Calculated properties

Within PBEsol+SOC, YFeB₂O₆ (space group R3̄) (remark: not the ground state) is found to have a net magnetic moment μ of 0.50 μB per atom.
Within r²SCAN, VRuAgAu (space group Pmmm) (remark: doubtful) is found to have a net magnetic moment μ of 0.29 μB per atom.
Within HSE06, GdSnN (space group P4/nmm) (under 1 GPa pressure) is found to have a net magnetic moment μ of 2.19 μB per atom.
Within PBEsol, MnPbAl₂ (space group I4/mmm) (keeping the MnGaAl₂ lattice) is found to have a net magnetic moment μ of 0.48 μB per atom.
Within HSE06, CuO₂ (copper dioxide) (space group Immm) is found to have a net magnetic moment μ of 0.33 μB per atom.
Ba2SrRuO6 (space group I4/m) (-1% biaxial strain in the (001) plane) was studied in r2SCAN+D3(BJ) (remark: not the ground state), where its net magnetic moment μ equals 0.20 μB per atom.
HfTiFe4 (space group F-43m) was studied in AM05 (remark: doubtful), where its net magnetic moment μ equals 0.96 μB per atom.
MnSe (manganese monoselenide) (space group R3̄m) was studied in r²SCAN, where its net magnetic moment μ equals 0.00 μB per atom.
YCo₂Ag (space group P4/mmm) (keeping the ScCo₂Ag lattice) was studied in WC, where its net magnetic moment μ equals 0.40 μB per atom.
Within PBEsol+U, CoSnCl5F (space group P1) is found to have a net magnetic moment μ of 0.38 μB per atom.
Within PBEsol, CoRu₃Ni₄ (space group P4/mmm) (keeping the CoPt₃Ni₄ lattice) is found to have a net magnetic moment μ of 0.32 μB per atom.
hcp cobalt metal was studied in HSE06 (remark: doubtful: it relaxed to a cell whose proportions differ from the given one's by over 8%), where its net magnetic moment μ equals 2.15 μB per atom. Measurements on it find a saturation moment per atom of 1.72 μB (extrapolated to 0 K).
Within PBEsol+SOC, NdGeBi (space group Cmcm) is found to have a net magnetic moment μ of 1.09 μB per atom.
CaFeOS (space group P2₁) (biaxially strained by -1.2% in the (100) plane) was studied in PBEsol, where its net magnetic moment μ equals 0.00 μB per atom.
Within HSE06, MnNbVO₆ (space group P1) (keeping the CuNbVO₆ lattice) is found to have a net magnetic moment μ of 0.56 μB per atom.
CoAl₄ (space group R3̄m) was studied in r²SCAN, where its net magnetic moment μ equals 0.18 μB per atom.
CoSnSi (space group F4̄3m) (keeping the CoAlSi lattice) was studied in r2SCAN+rVV10, where its net magnetic moment μ equals 0.00 μB per atom.
Heusler MnCo₂Si was studied in PBEsol, where its net magnetic moment μ equals 1.25 μB per atom. As measured, it has a saturation moment per atom of 1.25 μB (Heusler L2_1, low temperature magnetometry).
MnSb₂ (manganese diantimonide) (space group I4/mcm) was studied in rev-vdW-DF2, where its net magnetic moment μ equals 0.92 μB per atom.
VFeCoAl (space group F4̄3m) was studied in TASK (remark: doubtful), where its net magnetic moment μ equals 0.27 μB per atom.
LaBiTiAlO₆ (space group R3) was studied in PBEsol+SOC, where its net magnetic moment μ equals 0.08 μB per atom.
Within HSE06, LaCoNiP₂ (space group I4̄m2) (biaxially strained by -1% in the (001) plane) is found to have a net magnetic moment μ of 0.43 μB per atom.
Within r²SCAN, Co₂Ge (dicobalt germanide) (space group Fm3̄m) (remark: doubtful) is found to have a net magnetic moment μ of 0.45 μB per atom.
Within PBEsol, Hf₂VRu (space group P4/mmm) (remark: not the ground state) is found to have a net magnetic moment μ of 0.15 μB per atom.